Simulation summary

compound  symmetry  case  method  remark  result  expt.
Ni2Co3Cu3Al2  Pm  -  DFT (r2SCAN)  -  density of electronic states g(E) within roughly 0.2 eV on either side of the Fermi level 0.668 states/eV per atom; DOS spin polarization near EF -51.11 %; largest local spin magnetic moment μ_spin 2.033 μB  -
TiIrCoRu  F-43m  -  DFT-PBEsol  -  density of electronic states g(E) within roughly 0.2 eV on either side of the Fermi level 1.882 states/eV per atom; mean carrier speed at the Fermi energy 1.754 10⁵ m/s; DOS spin polarization near EF -30.47 %; largest local spin magnetic moment μ_spin 1.429 μB  -
TiCoAgAl  I-4m2  -  DFT-PBEsol  -  density of electronic states g(E) within roughly 0.2 eV on either side of the Fermi level 0.916 states/eV per atom; mean carrier speed at the Fermi energy 2.262 10⁵ m/s  -
GeSb2Te4 (GST-124)  R-3m  +4.5% biaxial strain parallel to (0001), zero out-of-plane strain  DFT (r2SCAN)  -  density of electronic states g(E) within roughly 0.2 eV on either side of the Fermi level 0.409 states/eV per atom; average in-plane normal stress (+ tensile, − compressive) 3.912 GPa  -
TiMoCo3Pt3  P-4m2  -1.5% (001) biaxial strain  DFT (r2SCAN)  -  density of electronic states g(E) within roughly 0.2 eV on either side of the Fermi level 0.639 states/eV per atom; DOS spin polarization near EF -29.75 %; largest local spin magnetic moment μ_spin 1.763 μB  -
CoPd5  Cmmm  -  TM  -  density of electronic states g(E) within roughly 0.2 eV on either side of the Fermi level 1.193 states/eV per atom; DOS spin polarization near EF -49.54 %; largest local spin magnetic moment μ_spin 2.166 μB  -
Fe5Co2Ni  I4/mmm  +2% biaxial strain in the (001) plane  DFT (r2SCAN)  -  density of electronic states g(E) within roughly 0.2 eV on either side of the Fermi level 0.578 states/eV per atom; DOS spin polarization near EF -55.42 %; largest local spin magnetic moment μ_spin 3.012 μB; average in-plane normal stress (+ tensile, − compressive) 5.490 GPa  -
Sc5P4Sb  R-3m  on the lattice of Y5P4Sb  hybrid DFT (HSE06)  -  density of electronic states g(E) within roughly 0.2 eV on either side of the Fermi level 0.140 states/eV per atom  -
MnGa4  Im-3m  -  PBEsol+SOC  not the ground state  density of electronic states g(E) within roughly 0.2 eV on either side of the Fermi level 0.446 states/eV per atom; largest local spin magnetic moment μ_spin 0.584 μB; largest magnitude of the atomic orbital moment μL 0.005 μB  ordered moment 0.8 μB (cubic PtHg4 type, for Mn, 1.5 K, neutron powder diffraction)
LiMgPdSn-type CrFeCoGe  -  -  DFT (LDA)  -  density of electronic states g(E) within roughly 0.2 eV on either side of the Fermi level 0.780 states/eV per atom; mean carrier speed at the Fermi energy 1.354 10⁵ m/s; DOS spin polarization near EF 97.22 %; modulus of rigidity (Hill average) 64.47 GPa; VRH-averaged elastic modulus E 178.8 GPa; elastic constant C11 287.4 GPa  -
PbIn2Se2Te2  I-4m2  -  vdW-DF-cx  doubtful: the average over energy may be far from the value at the Fermi level itself, and can even change the other way  density of electronic states g(E) within roughly 0.2 eV on either side of the Fermi level 0.497 states/eV per atom  -
Ta2Mo4C3  C2/m  C2/m order with 39% unlike pairs  DFT-PBEsol  -  density of electronic states g(E) within roughly 0.2 eV on either side of the Fermi level 0.433 states/eV per atom; total energy minus that of the C2/m configuration in which 50% of pairs are unlike 1.205 meV/atom  -